DFT (PBE) run on NiW (P4/mmm), (110) surface, 9.4 Å film finished: density of states within about 0.2 eV of the Fermi level = 0.898 states/eV per atom
DFT (LDA) run on MoWTaP3 (Amm2), W_Ta^×, vs. pure elements, 30 atoms/cell (remark: doubtful: it includes the strain energy of another functional's geometry) finished: formation energy = 1.10 eV
DFT (PBE) run on Co4NbTi (F-43m), Al_Co, 1 out of 16 finished: density of states within about 0.4 eV of the Fermi level = 1.462 states/eV per atom, spin polarisation near the Fermi level = -3.20 %, largest spin moment on one atom = 0.155 μB
DFT (r2SCAN) run on TiZrHfGeO8 (P222) finished: volume = 10.3 Å³/atom
hybrid DFT (HSE06) run on Lu2O3, (0001) film, about 12 Å thick finished: theoretical band gap = 5.41 eV
DFT (r2SCAN) run on Al2GaLa2As (Imm2) (remark: doubtful: it includes the strain energy of another functional's geometry) finished: formation energy = -0.85 eV/atom
PBE+D3(BJ) run on 2H-WSSe (P63mc), sheet, 1 monolayer finished: theoretical band gap = 1.79 eV [observed: WSSe (P3m1): optical gap = 1.89 eV (film, 1 layer, 4 K, reflectance contrast and photoluminescence)]
HSE06@PBE run on AlInPAs (11-20) surface (P3m1), slab thickness = 8.2 Å finished: electron affinity = 3.58 eV
SevenNet-0 (machine-learned potential) run on InAl2Y3N6 (P3m1) finished: shear modulus (Hill average) = 28.91 GPa, Young's modulus (Hill average) = 80.10 GPa, elastic constant C11 = 166.8 GPa, elastic constant C12 = 87.59 GPa, elastic constant C13 = 108.0 GPa, elastic constant C33 = 119.6 GPa
DFT (PBE) run on monoclinic ZrO2 (P21/c), (010) surface, 7.8 Å film finished: electron affinity = 1.62 eV [observed: ZrO2 (phase not stated): electron affinity = 2.4 eV]
DFT (r2SCAN) run on Bi2Sn6AuPd (001) surface (P2), slab thickness = 5.9 Å (remark: doubtful: it includes the strain energy of another functional's geometry) finished: surface energy = 0.33 J/m2
optB88-vdW run on Hf3Zr3C2N4 (Pm) finished: theoretical band gap = 0.00 eV
HSE06@PBE run on cubic SrCl2 (110) surface, slab thickness = 22.0 Å finished: electron affinity = 1.28 eV
PBE+D3(BJ) run on HfTe2 (P63mc), sheet, 1 monolayer finished: formation energy = -0.68 eV/atom
DFT (r2SCAN) run on Al4AsP3 (P-43m) finished: density = 2.707 g/cm³, mean distance to the nearest neighbour = 2.389 Å, lattice constant a = 5.530 Å, mean distance from P to its 4 nearest neighbours = 2.382 Å, mean distance from As to its 4 nearest neighbours = 2.433 Å
DFT (PBEsol) run on GaB4P5 (Cm), Vac_P^× (site 1 of 5), 30-atom supercell finished: mean outward shift of the defect site's first shell of neighbours = 0.257 Å, largest shift of a host atom = 0.325 Å
hybrid DFT (HSE06) run on AgBaAs (11-20) surface (P63/mmc), slab thickness = 4.6 Å finished: theoretical smallest direct gap = 1.332 eV
DFT (PBE) run on Sn2Ag (I4/mmm) finished: density of states within about 0.2 eV of the Fermi level = 0.405 states/eV per atom
PET-OMat-S (machine-learned potential) run on InSc2N3 (P-3m1), Mg_In, biaxially strained by +3% in the (0001) plane ({111} in cubic notation), substituted fraction 1/4 finished: substitution energy = -1.46 eV
rev-vdW-DF2 run on W2NbSi6 (001) surface (Fmmm), slab thickness = 20.5 Å finished: density of states within about 0.2 eV of the Fermi level = 0.404 states/eV per atom
PBE+D3(BJ) run on GeSe, Sb_Se in a sheet, in-plane εxx = εyy = -1%, 1/16 substitution (remark: doubtful: it includes the strain energy of another functional's geometry) finished: substitution energy = 1.92 eV
r2SCAN+rVV10 run on ScGeBiTe4 (R3m) finished: formation energy = -0.59 eV/atom
r2SCAN+D3(BJ) run on MgSiN2 (P3m1), C substituting for N (3-fold site), 1 in 18 (remark: doubtful: the moment doesn't fit the electron count, so bands are partly filled on this k-mesh) finished: net spin moment of the cell = 0.790 μB, largest spin moment on one atom = 0.084 μB
hybrid DFT (HSE06) run on La4MgOS6 (P63mc), neutral S vacancy (5-fold site), 24-atom cell finished: theoretical widest gap near the Fermi level = 1.740 eV, theoretical gap between filled and empty levels = 1.390 eV
DFT (PBEsol) run on CdSe, (110) film, about 9 Å thick, with S for the outermost Se finished: electron affinity = 4.49 eV
DFT (PBE) run on HgMg2SeTe2 (Imm2), (100) surface, 4.5 Å film finished: theoretical band gap = 1.91 eV
DFT (LDA) run on Zn2CdF2Br4 (I4/mmm) finished: hole mass (harmonic mean over directions) = 0.820 m_e
DFT (PBE) run on 2H-CdI2, sheet, 1 monolayer finished: hole mass (harmonic mean over directions) = 0.743 m_e
PBEsol+D3 run on chalcopyrite InCuS2 (110) surface (I-42d), slab thickness = 7.9 Å finished: ionization potential = 5.15 eV [observed: InCuS2 (I-42d): ionisation energy = 5.05 eV]
LDA (VWN) run on MnP-type NiSi (Pnma) finished: density of states within about 0.2 eV of the Fermi level = 0.286 states/eV per atom
PBEsol+D3(BJ) run on Zn2AsBr (11-20) surface (R3m), slab thickness = 8.1 Å finished: electron affinity = 3.84 eV
DFT (PBE) run on MnP-type NiGe finished: volume = 13.7 Å³/atom [observed: volume = 13.40 Å³/atom (diffraction)]